formula	symmetry	system	method	remark	atomic volume [Å3/atom]	measured
intermetallic Li$_{2}$AuGa	No. 216	-	DFT (PBE)	-	15.2	volume = 14.81 Å³/atom (diffraction)
CuCdInO3	P3m1	-	MACE-MPA-0 (machine-learned potential)	-	12.9	-
CrN (chromium nitride)	No. 139	-1.6% uniaxial strain parallel to [110]	SevenNet-l3i5 (machine-learned potential)	-	9.0	unstrained CrN (Fm-3m): volume = 8.92 Å³/atom (diffraction)
ZrSe$_{2}$ (zirconium diselenide)	No. 137	-	SevenNet-l3i5 (machine-learned potential)	-	24.4	-
intermetallic MnCoNi$_{2}$	No. 47	-	PET-OMat-S (machine-learned potential)	-	11.4	-
WTiO$_{4}$ (tungsten titanium oxide)	No. 65	-	PET-OMat-S (machine-learned potential)	doubtful: it relaxed to a cell whose proportions differ from the given one's by over 8%	11.5	-
NaYAsBr	No. 160	pressure: 4 GPa	DFT (LDA)	-	23.0	-
Mn2Ir4HgGe	R-3m	-	DFT (PBE)	-	15.0	-
SiGe	P3m1	-	DFT (r2SCAN)	-	21.4	-
MgCd$_{2}$Zn$_{2}$Te$_{5}$ (magnesium cadmium zinc telluride)	No. 44	-	DFT (PBEsol)	-	31.4	-
ZnSe (zinc selenide)	-	-	DFT (PBE)	-	23.6	volume = 22.55 Å³/atom (diffraction)
GaAlAs$_{2}$ (gallium aluminum arsenide)	No. 8	+0.8% uniaxial strain parallel to [100]	DFT (PBEsol)	-	23.1	-
VTiNbO6	Cm	-3% biaxial strain in the (001) plane	DFT (PBE)	-	11.4	-
MgNiFe4O8	R3m	at 6 GPa	DFT (PBE)	-	10.3	-
GaAl3O6	R-3	-	MACE-MPA-0+D3(BJ) (machine-learned potential)	-	8.9	-
tetragonal ZrOS	P4/nmm	-	DFT (LDA)	-	13.1	ZrOS (P213): volume = 15.40 Å³/atom (diffraction)